Simulation summary

6H-SiC (space group P6<sub>3</sub>mc) by WC → calculated smallest direct gap 3.046 eV [experimental value: SiC (3C, F-43m): smallest direct gap 6.0 eV (298 K)]
ordered Ga<sub>0.125</sub>Al<sub>0.875</sub>N (space group Cmmm) by RPBE → calculated smallest direct gap 3.884 eV
RuTe<sub>2</sub> (space group Pa-3), under 6 GPa by HSEsol → calculated smallest direct gap 0.947 eV
Si<sub>2</sub>GeO<sub>6</sub> (space group C222), -1.2% isotropic strain within the (100) plane by LDA → calculated smallest direct gap 4.419 eV
ordered Ge<sub>0.5</sub>Si<sub>2.5</sub>N<sub>4</sub> (space group Pm), -2.4% isotropic strain within the (001) plane by SCAN → calculated smallest direct gap 4.666 eV
InBAl<sub>2</sub>Sb<sub>4</sub> (space group Pm) by PBE0 (remark: doubtful: the step to a band edge, which was taken from another method's bands, may not hold here) → calculated smallest direct gap 1.386 eV
NaSbBr<sub>2</sub>Cl<sub>2</sub> (space group Pm), under biaxial strain of +3% in the (100) plane, other dimensions fixed by PBE0@PBE → calculated smallest direct gap 3.653 eV
γ-CuBr (space group F-43m) by PBE0 → calculated smallest direct gap 2.388 eV [experimental value: band gap 3.0 eV (approximate)]
ordered CdS<sub>0.1</sub>Se<sub>0.9</sub> (space group Cm), sheared by +1.5% between the [010] and [100] axes by HSE06@PBE → calculated smallest direct gap 1.397 eV
HfSi<sub>5</sub>N<sub>8</sub> (space group Pm) by AM05 → calculated smallest direct gap 2.876 eV
BiLiCs<sub>2</sub>Br<sub>6</sub> (space group Fm-3m), uniaxial strain ∥ [111]: +1% by PBE0@PBE → calculated smallest direct gap 4.821 eV
ordered GeS<sub>0.5</sub>Se<sub>0.5</sub> (space group Pmn2<sub>1</sub>) by r²SCAN → calculated smallest direct gap 1.276 eV [experimental value: GeS0.5Se0.5 (alloy, Pnma): smallest direct gap 1.38 eV (polarised absorption and photoreflectance)]